According to HISS, CuMn2Se4 (space group Fd-3m) has a largest spin moment on one atom of 4.234 μB.

According to r2SCAN meta-GGA, IrSc6O12 (space group R-3) has a largest spin moment on one atom of 1.368 μB.

At the GGA-PBEsol level, the Lu_Pt defect in LT-PtTiGe (12.5% Lu) (remark: doubtful: the cells may differ in a second way, such as a distortion that only some of them made, so their differences needn't come from the stated change) shows a largest spin moment on one atom of 1.080 μB.

According to HSE06 hybrid DFT, tetragonal spinel V2ZnO4 (remark: not the ground state) has a largest spin moment on one atom of 1.661 μB. As measured, it has an ordered moment of 0.65 μB (for V, 1.8 K, neutron powder diffraction).

According to r2SCAN meta-GGA, the Va_As (q = 0) defect (site 2 of 3) in Al6GaP4As3 (space group R3m) (42-atom cell) has a largest spin moment on one atom of 0.113 μB.

According to r2SCAN-L, Cr2MnSrO8 (space group P-3) (remark: not the ground state) has a largest spin moment on one atom of 4.192 μB.

At the HSE06 hybrid DFT level, CrTi4CN4 (space group R3m) shows a largest spin moment on one atom of 2.546 μB.

According to vdW-DF2, the Co_Al defect in AlWO4 (space group C2/m) (25% Co) has a largest spin moment on one atom of 0.000 μB.

According to GGA-PBEsol, MnMg2BaSe4 (space group Cmcm) (remark: doubtful: it relaxed to a cell whose proportions differ from the given one's by over 8%) has a largest spin moment on one atom of 3.997 μB.

At the HISS level, HoSI (space group Pmmn) shows a largest spin moment on one atom of 3.999 μB.

At the PBEsol+SOC level, alpha-nickel molybdate shows a largest spin moment on one atom of 1.513 μB and a largest orbital moment on one atom, in size of 0.149 μB. In experiments on NiMoO4 (C2/m), the ordered moment is 1.62 μB (for Ni, 1.5 K, neutron powder diffraction).

At the HISS level, YbMnSb2 (space group P4/nmm) shows a largest spin moment on one atom of 4.237 μB. Measurements on YbMnSb2 (orthorhombic Pnma) find an ordered moment of 3.17 μB (single crystal, for Mn, single-crystal neutron diffraction).

At the r2SCAN+D3(BJ)-ATM level, the Re_Mg defect in β-NaFeO2-type magnesium silicon nitride (12.5% Re) (remark: doubtful: differences from other cells or methods may come from unequal k-meshes, smearings or other settings) shows a largest spin moment on one atom of 0.454 μB.

According to rev-vdW-DF2, VHfBr6 (space group P-31m) has a largest spin moment on one atom of 2.463 μB.

At the GGA-PBEsol level, LiFeO3 (space group R-3) shows a largest spin moment on one atom of 2.100 μB.

At the r2SCAN meta-GGA level, vanadium replacing titanium in TaTi2Sc3N6 (space group C2/m) (1 in 6) (remark: doubtful) shows a largest spin moment on one atom of 1.676 μB.

According to GGA-PBEsol, Pt4CeB (space group P6/mmm) has a largest spin moment on one atom of 0.411 μB.

According to HSE06 hybrid DFT, NiLiNaO2 (space group P3m1) has a largest spin moment on one atom of 1.699 μB.

At the HSEsol level, La2MnNiO6 (space group P21/c) shows a largest spin moment on one atom of 2.817 μB. Experiment gives La2MnNiO6 (double perovskite) an ordered moment of 3 μB (ceramic, for Mn, neutron diffraction).

According to TM, Mg2InCr3S8 (space group R-3m) (remark: not the ground state) has a largest spin moment on one atom of 2.929 μB.

According to HSE06 hybrid DFT, NiMnSe2 (10-10) (space group P-3m1) (12.6 Å film) (remark: doubtful) has a largest spin moment on one atom of 4.434 μB.

According to HSE06 hybrid DFT, VNiO4 (space group C2/m) has a largest spin moment on one atom of 0.919 μB.

At the HISS level, the W_Sn defect in scrutinyite-type stannic oxide (1 in 8) (remark: doubtful: differences from other cells or methods may come from unequal k-meshes, smearings or other settings) shows a largest spin moment on one atom of 1.136 μB.

At the r2SCAN meta-GGA level, Cu2UP2O10 (space group C2/m) shows a largest spin moment on one atom of 0.715 μB.